Simulation summary

Crystal & Symmetry & System & Method & Remark & Calculated lowest direct bandgap [eV] & experiment \\
\hline
rhombohedral Sc$_{2}$AlGaO$_{6}$ & R3 & +3.6% biaxial (0001) strain at constant perpendicular cell length & HSE06 hybrid DFT & - & 5.179 & - \\
GeO2 & P6422 & - & DFT (PBE) & - & 3.048 & GeO2 (rutile, P42/mnm): band gap 4.68 eV (10 K, optical absorption) \\
cubic LiI & Fm-3m & 1 GPa & DFT (PBE) & - & 4.469 & LiI (rock salt, Fm-3m) at ambient pressure: band gap 6.1 eV (mostly low-temperature values) \\
Sn2S3Te & R-3m & +1% uniaxial strain along [11-20] & HSE03 & - & 0.441 & - \\
monoclinic GeSi$_{3}$O$_{8}$ & C2/m & - & DFT (PBEsol) & - & 3.849 & - \\
monoclinic Ge$_{3}$Si$_{3}$N$_{8}$ & Cc & -1.5% isotropic strain within the (100) plane & GLLB-SC & - & 5.411 & - \\
rhombohedral Ga$_{5}$PAs$_{4}$ & R3m & +1.5% isotropic strain within the (0001) plane & PBE+D3(BJ) & - & 0.425 & unstrained GaP0.2As0.8 (alloy, F-43m): band gap 1.65 eV (300 K, direct, electroreflectance) \\
monoclinic La$_{2}$BiAlO$_{6}$ & C2/m & - & r2SCAN meta-GGA & - & 3.368 & - \\
rock-salt RbH & Fm-3m & +0.75% isotropic strain within the (001) plane & HSE06@PBE & - & 3.825 & unstrained RbH (Fm-3m): band gap 4.91 eV (powder, optical transmission) \\
Ge4S2SeTe & Pm & - & PBE0@PBE & - & 1.673 & - \\
cubic SbNa$_{3}$ & Fm-3m & - & GW (G0W0 from PBE) & - & 1.115 & SbNa3 (α, P63/mmc): band gap 1.1 eV \\
trigonal GeBi$_{2}$Sb$_{2}$Te$_{7}$ & P-3m1 & - & HSE06 hybrid DFT & doubtful: the step to a band edge, which was taken from another method's bands, may not hold here & 0.492 & - \\